ferroelectric P2S6Sn2 was studied in rev-vdW-DF2, where its lattice constant a equals 6.578 Å, its lattice constant b equals 7.466 Å, its lattice constant c equals 11.293 Å and its cell angle β equals 124.19 degrees. Experiment gives it a = 9.378, b = 7.488, c = 6.513 Å (ferroelectric monoclinic Pn, Pn setting, x-ray diffraction, on the paper's own axes).
Ba2YCu3O7 in Pmmm was studied in RPBE, Reuss's bound, as under hydrostatic pressure, where its bulk modulus equals 80 GPa. In experiments on it, the bulk modulus is 114.8 GPa (single crystal, high-pressure X-ray diffraction).
Tl3CuNb2Se12 in P21/c was studied in DFT-HSE06 (remark: it relaxed far from the starting structure), where its lattice constant a equals 9.958 Å, its lattice constant b equals 13.905 Å, its lattice constant c equals 17.219 Å and its cell angle β equals 119.09 degrees.
C6Cr23 in #225 was studied in revTPSS, where its spin moment of Cr equals 0.00 μB.
calomel (ClHg) was studied in BLYP (remark: without LO-TO splitting), where its highest zone-center phonon equals 268 cm⁻¹. Measurements on ClHg (I4/mmm) find a highest zone-centre phonon of 270 cm⁻¹ (A1g symmetric Hg-Cl stretch, Raman).
Al2Fe3Si4 in #63 was studied in PBE0, where its spin moment of Fe equals 1.09 μB.
Within MS2, Pb in Fm-3m is found to have a volume of 30 Å³ per atom. In the lab, it shows a volume of 30.33 Å³/atom (diffraction).
Rh2VSn in I4/mmm was studied in DFT-PBEsol, where its volume equals 15 Å³ per atom. In experiments on Rh2VSn (I4/mmm), the volume is 15.04 Å³/atom (diffraction).
B11Ba4FO20 in #36 was studied in DFT-r2SCAN, where its cohesive energy equals 6.62 eV per atom.
Within r²SCANh, clathrate-I Ba4Cu3Ge20 (remark: perhaps far from converged in the k-mesh) is found to have a Debye temperature of 273 K. Experiment gives it a Debye temperature of 306 K (clathrate, calorimetric, heat capacity).
B2O10Pb4S in #14 was studied in BLYP (remark: it relaxed far from the starting structure), where its lattice constant a equals 7.165 Å, its lattice constant b equals 16.559 Å, its lattice constant c equals 9.974 Å and its cell angle β equals 109.39 degrees.
Within PBE0, CsCl-type BrCs in #221 is found to have a TO phonon at Γ of 60.0 cm⁻¹. Measurements on it find a zone-centre TO phonon of 76 cm⁻¹ (CsCl structure, 80 K, inelastic neutron scattering).